First-principles data

According to DFT-PBEsol, In3GaP4 (Amm2) (+0.75% biaxial strain in the (001) plane) has a longest Ga–X distance (X = first-shell neighbor) of 2.442 Å and a perpendicular strain ε⊥ along the (001) normal of -0.805 %.
At the DFT-PBE level, trigonal nickel silicide Ni2Si3 (No. 164) shows a mean atomic volume of 13 Å^3/atom.
At the SevenNet-0 (machine-learned potential) level, trigonal ruthenium nickel silicide RuNi3Si2 (No. 164) shows an enthalpy of formation of -0.5 eV per atom.
At the PBE+U level, SnCr2O4 (Ama2) shows a unit cell dimension a of 8.419 Å, a b of 10.71 Å and a c-axis length of 5.211 Å.
According to DFT-PBEsol, PtSi (P213) has a mean atomic volume of 15 Å^3/atom. Experiment gives PtSi (Pnma) a volume of 14.79 Å³/atom (diffraction).
According to DFT-PBE, monoclinic ordered Cd0.5Zn0.5WO4 (No. 3) has a computed E_gap of 2.9 eV.
At the r2SCAN+rVV10 level, FeI2 (P-3m1) shows a unit cell dimension a of 4.001 Å, a c-axis length of 6.728 Å, a ρ of 5.513 g cm⁻³ and an average nearest-neighbor distance ⟨dNN⟩ of 2.816 Å. In experiments on it, a = 4.05, c = 6.752 Å (trigonal layered CdI2-type, 300 K, powder X-ray diffraction) and the density is 5.32 g/cm³.
According to PET-MAD-S 1.6 (machine-learned potential), trigonal Al3B3PSb5 (No. 156) has a polycrystalline shear modulus in the Voigt-Reuss-Hill approximation of 45.09 GPa, a Hill-averaged Young's modulus of 112.0 GPa, an elastic stiffness constant C11 of 128.5 GPa, an elastic stiffness constant C12 of 34.50 GPa, an elastic stiffness constant C13 of 39.30 GPa and an elastic stiffness constant C33 of 177.3 GPa.
At the DFT-PBEsol level, tetragonal calcium titanium oxide CaTiO3 (No. 99) (remark: doubtful: it relaxed to a cell whose proportions differ from the given one's by over 8%) shows a computed Eg (direct) of 2.863 eV. Experimentally, CaTiO3 (orthorhombic perovskite, Pnma) has a smallest direct gap of 3.5 eV (Gamma-Gamma, approximate).
At the DFT (LDA) level, MgZn2Se3 (P3m1) (remark: without LO-TO splitting) shows a highest-frequency Γ mode without LO–TO splitting of 351 cm⁻¹.
According to revPBE, rhombohedral barium tin telluride BaSnTe2 (No. 166) has an incompressibility of 31 GPa.
According to DFT-r2SCAN, orthorhombic titanium niobium germanide TiNbGe2 (No. 65) (-1.5% biaxial strain in the (001) plane) has a density of states within about 0.2 eV of the Fermi energy of 0.469 states/eV per atom, a mean magnitude of the group velocity on the Fermi surface of 4.475 10⁵ m/s, a strain energy of 4.347 meV atom⁻¹ and a direction-averaged in-plane stress σip (positive for tension) of -2.826 GPa.
According to PET-OMAD-S (machine-learned potential), WMoN2 (P-3m1) has a mean atomic volume of 10 Å^3/atom.
According to DFT-r2SCAN, monoclinic Hf2O8SiZr (No. 3) has a ρ of 6.687 g cm⁻³, an average nearest-neighbor distance ⟨dNN⟩ of 1.908 Å, a unit cell dimension a of 5.442 Å, a b of 5.470 Å, a c-axis length of 5.715 Å and a cell angle beta (conventional cell) of 118.1 °.
According to AM05, PdAl (R-3m) has a density of states within about 0.2 eV of the Fermi energy of 0.274 states/eV per atom and a mean magnitude of the group velocity on the Fermi surface of 9.684 10⁵ m/s.
According to HSEsol, a two-dimensional structure of hafnium sulfide HfS2 has a VBM depth below vacuum of 7.0 eV.
At the DFT (LDA) level, orthorhombic potassium lanthanum titanium oxide KLaTi2O6 (No. 25) (remark: doubtful: it includes the strain energy of another functional's geometry) shows an enthalpy of formation of -3.4 eV per atom.
According to DFT-PBE, monoclinic barium lanthanum niobium oxide Ba2LaNbO6 (No. 12) (-1% biaxial strain in the (100) plane) has a unit cell dimension a of 10.61 Å, a b of 6.076 Å, a c-axis length of 6.143 Å, a ρ of 6.133 g cm⁻³, an average nearest-neighbor distance ⟨dNN⟩ of 2.188 Å and a smallest first-neighbour distance of barium of 2.714 Å.
According to rev-vdW-DF2, rhombohedral ordered Ge1.5Si1.5N4 (No. 166) has a mean atomic volume of 9 Å^3/atom.
At the PET-MAD-S 1.6 (machine-learned potential) level, hexagonal intermetallic Mg2Cu (No. 180) (+1% uniaxial strain along [1-100]) shows a mean atomic volume of 18 Å^3/atom. Measurements on unstrained Mg2Cu (Fddd) find a volume of 18.22 Å³/atom (diffraction).
At the DFT-PBE level, tetragonal ordered Hf0.5Zr0.5GeO4 (No. 82) (-1% biaxial strain in the (100) plane) shows a computed Eg (direct) of 3.973 eV.
According to PET-OMAD-S (machine-learned potential), monoclinic ordered PbZnS0.5Te1.5 (No. 6) (remark: without LO-TO splitting) has a highest-frequency Γ mode without LO–TO splitting of 259 cm⁻¹.
At the PBEsol+D3(BJ) level, a two-dimensional structure of AuGaSSe (on the lattice of InGaSSe) (remark: doubtful) shows a work function φ of 5.1 eV.
According to HSE06@PBE, wurtzite AlN (P63mc) (-1.2% uniaxial strain along [0001]) has a computed E_gap of 5.5 eV. In the lab, unstrained AlN (wurtzite, P63mc) shows a band gap of 6.02 eV (298 K).